Calculations on TaNbMoCo₉ (space group #160) with PBEsol yield a formation energy of -0.20 eV/atom.
Calculations on a (110)-oriented NbRu₂Al surface (space group #225) (film thickness 8.7 Å) with PBE yield a density of states within about 0.2 eV of the Fermi level of 0.585 states/eV per atom.
With PET-OMat-S+D3(BJ) (machine-learned potential), we obtain for a potassium substitutional on strontium in SrBe₃O₄ (space group #190) (1 of 6 replaced) a substitution energy of 3.45 eV.
Calculations on Ge2ScGaTe5 (space group P3m1) with r2SCAN (remark: doubtful: it includes the strain energy of another functional's geometry) yield an energy of mixing from Ge2Ga2Te5 and Ge2Sc2Te5 in the P-3m1 structure of -3.010 meV/atom.
With r2SCAN+D4, we obtain for a (100)-oriented LaCuOSe surface (space group #129) (film thickness 4.0 Å) an electron affinity of 2.63 eV.
Calculations on a (100)-oriented ZrTiPt₂Si₂ surface (space group #31) (film thickness 5.8 Å) with r2SCAN yield a surface energy of 2.34 J/m2.
With PBE+U, we obtain for a tantalum substitutional on tungsten in ordered W₀.₅Mo₀.₅O₃ (space group #103) (1 of 4 replaced) (remark: doubtful) a net spin moment of the cell of 0.470 μB and a largest spin moment on one atom of 0.062 μB.
Calculations on a sheet of SrZrTe₆ (space group #38) (1 layer thick) with vdW-DF-C09 yield a density of states within about 0.2 eV of the Fermi level of 0.369 states/eV per atom.
Calculations on the (010) surface of CdHg4ZnSe6 (space group Cm) (6.4 Å film) with PBEsol yield a mean distance to the nearest neighbour of 2.536 Å, a distance between the film's outermost nuclei of 4.680 Å and a shortest distance between two atoms of 2.448 Å.
With LDA, we obtain for Mg3TeSe2 (space group Cmc21) a mean electron effective mass of 0.16 m_e.
With PBE, we obtain for a (001)-oriented Mo₄GaS₈ surface (space group #216) (film thickness 9.8 Å) a net magnetic moment of 0.06 μB/atom.
Calculations on a (100)-oriented NiFe surface (space group #12) (film thickness 16.5 Å) with revPBE yield a net magnetic moment of 1.66 μB/atom.
With LAK, we obtain for a phosphorus substitutional on silicon (site 4 of 5) in ordered Ge₀.₃₇₅Si₀.₆₂₅ (space group #6) (1 of 20 replaced) a calculated widest gap near the Fermi level of 0.903 eV and a calculated gap between filled and empty levels of 0.000 eV.
Calculations on a neutral silicon vacancy (site 1 of 7) in Sn₂Si₇C (space group #1) (30-atom supercell, elemental reference states) with r2SCAN (remark: doubtful: it includes the strain energy of another functional's geometry) yield a formation energy of 1.75 eV.
Calculations on the (11-20) surface of Nb3CN2 (space group P-6m2) (9.0 Å film) with PBE yield a mean distance to the nearest neighbour of 2.151 Å, a distance between the film's outermost nuclei of 7.322 Å and a shortest distance between two atoms of 2.034 Å.
Calculations on a hafnium substitutional on tantalum (3-fold site) in Ta₂Nb₂C₃ (space group #160) (1 of 8 replaced) with PBEsol yield a substitution energy of -0.33 eV.
Calculations on a neutral zinc-on-tin antisite in normal spinel Zn₂SnO₄ (space group #227) (calculated in a cell of 28 atoms) with PBE yield a mean outward shift of the defect site's first shell of neighbours of 0.016 Å and a largest shift of a host atom of 0.050 Å.
With PBEsol, we obtain for a neutral aluminum vacancy (site 4 of 4) in Ga₂Al₄PAs₅ (space group #8) (36-atom supercell, elemental reference states) a formation energy of 3.85 eV.
With optB88-vdW, we obtain for a sheet of graphite (C) (space group #194) (N = 5 layers) a work function of 4.51 eV. As measured, C (monolayer graphene, P63/mmc) has a work function of 4.62 eV (monolayer, photoemission low kinetic energy cutoff).
With PBE, we obtain for ordered Mg₀.₅Zn₀.₅F₂ (space group #65) (-2% (001) epitaxial strain, {001} in tetragonal indexing) a lattice constant a of 6.568 Å, a lattice constant b of 6.591 Å and a lattice constant c of 3.189 Å.
Calculations on a (101̄0)-oriented Zr₂CAl MAX phase surface (film thickness 11.4 Å) with PBE yield a calculated band gap of 0.00 eV.
Calculations on a gold substitutional on platinum in MnFePtNi₅ (space group #71) (1 of 4 replaced) with PBEsol yield a lattice constant a of 5.085 Å, a lattice constant b of 5.084 Å, a lattice constant c of 7.119 Å, a mean distance from the doped site to its 12 nearest neighbours of 2.550 Å and a change in volume per atom of 0.568 %.
Calculations on a sheet of NbOI2 (space group C2) (2 layers) with optB86b-vdW yield an electron affinity of 4.51 eV.
Calculations on a sheet of Ga₆Te₂SSe₃ with PBEsol (remark: doubtful) yield an ionization energy of 5.58 eV.
Calculations on a (112̄0)-oriented ordered Cd₀.₂₅Zn₀.₇₅O surface (space group #156) (film thickness 8.4 Å) with SevenNet-l3i5+D3(BJ) (machine-learned potential) yield a surface energy of 0.98 J/m2.
With SevenNet-l3i5 (machine-learned potential), we obtain for La₂Zr₂O₇ pyrochlore a shear modulus (Hill average) of 79.52 GPa, a Young's modulus (Hill average) of 204.1 GPa, an elastic constant C11 of 261.8 GPa, an elastic constant C12 of 104.3 GPa and an elastic constant C44 of 80.02 GPa. In the lab, La2Zr2O7 (Fd-3m) shows a shear modulus of 94.2 GPa (pyrochlore, ceramic, 298 K, fully dense value, ultrasonic pulse-echo) and a Young's modulus of 204.6 GPa (polycrystal, 98.75% dense, ultrasonic reflection).
Calculations on ordered Ga₀.₂₅Al₀.₇₅P (space group #1) with r2SCAN yield a calculated widest gap near the Fermi level of 1.913 eV and a calculated gap between filled and empty levels of 1.913 eV.
With PBE0@PBE, we obtain for zinc blende Sn₀.₅Si₀.₅ a calculated band gap of 1.59 eV.
Calculations on the (010) surface of In3P2Sb (space group Imm2) (12.9 Å film) with PBEsol yield an ionization energy of 4.62 eV.
Calculations on a (110)-oriented zinc blende Si₀.₅Ge₀.₅ surface (space group #216) (9.8 Å slab, dangling bonds saturated with H) with r2SCAN yield an ionization energy of 4.63 eV.
Calculations on a sheet of ordered In₀.₅Ga₀.₅S (space group #160) (1 layer thick) with HSE06@PBE (remark: doubtful) yield an ionization energy of 7.07 eV.
Calculations on Se (space group #5) with r2SCAN+rVV10 yield a shear modulus (Hill average) of 11.45 GPa, a Young's modulus (Hill average) of 29.03 GPa and a Poisson's ratio (Hill average) of 0.268. Experimentally, Se (amorphous) has a shear modulus of 3.7 GPa, a Young's modulus of 10 GPa and a Poisson's ratio of 0.33.